{"formula": "CdSc6SiZn4", "sg": "Cmmm, no. 65", "xc": "GGA-PBEsol", "volume [Å³ per atom]": 18.3}
{"formula": "Ga4GeSe2Si", "sg": "I-4, no. 82", "xc": "GGA-PBEsol", "volume [Å³ per atom]": 23.6}
{"formula": "MoN12WZr6", "sg": "Cm, no. 8", "xc": "HSE06", "volume [Å³ per atom]": 12.3}
{"formula": "CsF7HI", "sg": "P-1, no. 2", "xc": "r²SCAN", "volume [Å³ per atom]": 16.6, "observed": "volume 16.32 Å³/atom (120 K, diffraction)"}
{"formula": "NiPdSb2Sr", "sg": "P4/nmm, no. 129", "xc": "GGA-PBEsol", "volume [Å³ per atom]": 21.7}
{"formula": "C2SiTi", "sg": "Pmc21, no. 26", "xc": "r²SCAN", "volume [Å³ per atom]": 11.4}
{"formula": "As6Cd3Sb2Sn4Zn", "sg": "P1, no. 1", "xc": "GGA-PBEsol", "volume [Å³ per atom]": 28.7}
{"formula": "ordered MgSe0.5Te0.5", "sg": "P3m1, no. 156", "xc": "PET-MAD-S 1.6 (machine-learned potential)", "volume [Å³ per atom]": 29.9}
{"formula": "AsAuS", "sg": "Pca21, no. 29", "xc": "r²SCAN+D3(BJ)", "volume [Å³ per atom]": 21.8}
{"formula": "As2NiPdY2", "sg": "Pmc21, no. 26", "xc": "MS0", "remark": "doubtful", "volume [Å³ per atom]": 19.0}
{"formula": "AuC2Nb4Sn", "sg": "C2/m, no. 12", "xc": "r²SCAN", "volume [Å³ per atom]": 15.4}
{"formula": "As4CuLiNa10", "sg": "P2/m, no. 10", "xc": "PET-MAD-S 1.6 (machine-learned potential)", "volume [Å³ per atom]": 22.9}
{"formula": "AgS4SrTa", "sg": "P21/m, no. 11", "xc": "GGA-PBEsol", "volume [Å³ per atom]": 24.2}
{"formula": "Ag3Cs3P2", "sg": "R-3m, no. 166", "xc": "r²SCAN", "volume [Å³ per atom]": 31.9}
{"formula": "SrCo5P2", "sg": "Immm", "xc": "HSE06", "volume [Å³ per atom]": 13.0}
{"formula": "sodium diselenide", "sg": "P63/mmc, no. 194", "xc": "r²SCAN", "volume [Å³ per atom]": 25.2}